Calculated properties

## AlNZr3 (space group No. 63)
r²SCAN results
volume: 17.5 Å³ per atom

## CaZn (space group No. 221), (110)-oriented surface, 10.2 Å thick film
r²SCAN results
density of states within about 0.2 eV of the Fermi level: 0.769 states/eV per atom

## Br2Cl4Cs2Hf (space group No. 12), (100)-oriented surface, 19.1 Å thick film
r²SCAN results
ionization potential: 6.35 eV

## InCr3VTe8 (space group R3m), neutral Te vacancy (next to 3 Cr), 26-atom cell
PBEsol+DMFT results
largest lasting moment of a d shell in the paramagnet: 3.895 μB
largest instantaneous moment of a d shell: 4.036 μB

## O8SeSrV2 (space group No. 12)
r²SCAN results
onset of strong absorption (10 per μm): 2.447 eV
reflectance at 589 nm: 21.57 %
refractive index at 589 nm: 2.735
refractive index at 193 nm: 2.398

## ReO3-type O3W
r²SCAN results
longitudinal speed of sound in a polycrystal: 7.902 km/s
transverse speed of sound in a polycrystal: 4.399 km/s
elastic Debye temperature: 608.0 K
expt.: O3W (phase not stated): Debye temperature 380 K (1 to 55 K, calorimetric, heat capacity)

## CaGe2LaPd4 (space group No. 187), (11-20)-oriented surface, 8.7 Å thick film
r²SCAN results
mean distance to the nearest neighbour: 2.656 Å
distance between the film's outermost nuclei: 6.598 Å
shortest distance between two atoms: 2.501 Å

## Ta2W (space group I4/mmm), (001) surface, 14.6 Å film
EAM (force field) results
surface energy: 2.45 J/m²

## Cd2La3LiPd3 (space group No. 38)
PET-OMAD-S (machine-learned potential) results
formation energy: -0.64 eV per atom

## BaPPd (space group No. 109)
MACE-MPA-0 (machine-learned potential) results
shear modulus (Hill average): 26.93 GPa
Young's modulus (Hill average): 70.72 GPa
elastic constant C11: 93.84 GPa
elastic constant C12: 37.49 GPa
elastic constant C13: 47.37 GPa
elastic constant C33: 123.6 GPa

## Cd2InO6Sb (space group No. 146)
r²SCAN+D3(BJ) results
calculated widest gap near the Fermi level: 1.379 eV
calculated gap between filled and empty levels: 1.379 eV

## Co3Cu5Ni2 (space group No. 156), substitutional Fe impurity at the Cu site (Fe(Cu)) (site 1 of 5), dopant: Fe, 20%
r²SCAN results
lattice constant a: 2.493 Å
lattice constant c: 20.67 Å
mean distance from the doped site to its 12 nearest neighbours: 2.537 Å
change in volume per atom: 0.675 %

## TiRh3 (space group Pm-3m), Ca substituting for Rh, 1 in 24
PBEsol results
density of states within about 0.4 eV of the Fermi level: 0.873 states/eV per atom

## NbNi (space group No. 123)
PBEsol results
formation energy: -0.17 eV per atom
expt.: NbNi (phase not stated): formation enthalpy -45.2 kJ/mol

## Sr4Sb2O (space group I4mm)
MACE-MPA-0 (machine-learned potential) results
remark: doubtful
formation energy: -1.62 eV per atom

## Ga8TeSe3S4 (space group P1)
LDA results
calculated widest gap near the Fermi level: 0.989 eV
calculated gap between filled and empty levels: 0.989 eV

## spinel Sn3N4 (space group Fd-3m)
PBEsol results
Vickers hardness (empirical estimate): 14.85 GPa
longitudinal speed of sound in a polycrystal: 6.447 km/s
transverse speed of sound in a polycrystal: 3.646 km/s
elastic Debye temperature: 510.6 K
expt.: Vickers hardness 11 GPa (load 1 N)

## PtRhSr4 (space group No. 15)
r²SCAN results
density of states within about 0.4 eV of the Fermi level: 0.453 states/eV per atom

## YZrAs (space group P4/nmm), Bi substituting for As, 1 in 8
SG4 results
density of states within about 0.4 eV of the Fermi level: 0.798 states/eV per atom

## Se2Te4Zr3 (space group No. 164), substitutional Ta impurity at the Zr site (Ta(Zr)) (next to 6 Te), on 1 of 12 sublattice sites
r²SCAN+D3(BJ) results
substitution energy: 2.04 eV

## CCdN2 (space group No. 166), substitutional Al impurity at the C site (Al(C)), on 1 of 16 sublattice sites
HSE06 results
calculated widest gap near the Fermi level: 3.024 eV
calculated gap between filled and empty levels: 0.000 eV

## tetragonal SiU3
HSE06 results
remark: doubtful: it includes the strain energy of another functional's geometry
formation energy: -0.29 eV per atom
expt.: formation enthalpy -100 kJ/mol (fluorine bomb calorimetry)

## CuGa5Ti4 (space group No. 83), (110)-oriented surface, 8.8 Å thick film
r²SCAN results
density of states within about 0.2 eV of the Fermi level: 0.850 states/eV per atom

## La2Co5B4 (space group Fmmm), Rh substituting for Co (site 2 of 3), 1 in 15
PBEsol results
density of states within about 0.4 eV of the Fermi level: 0.469 states/eV per atom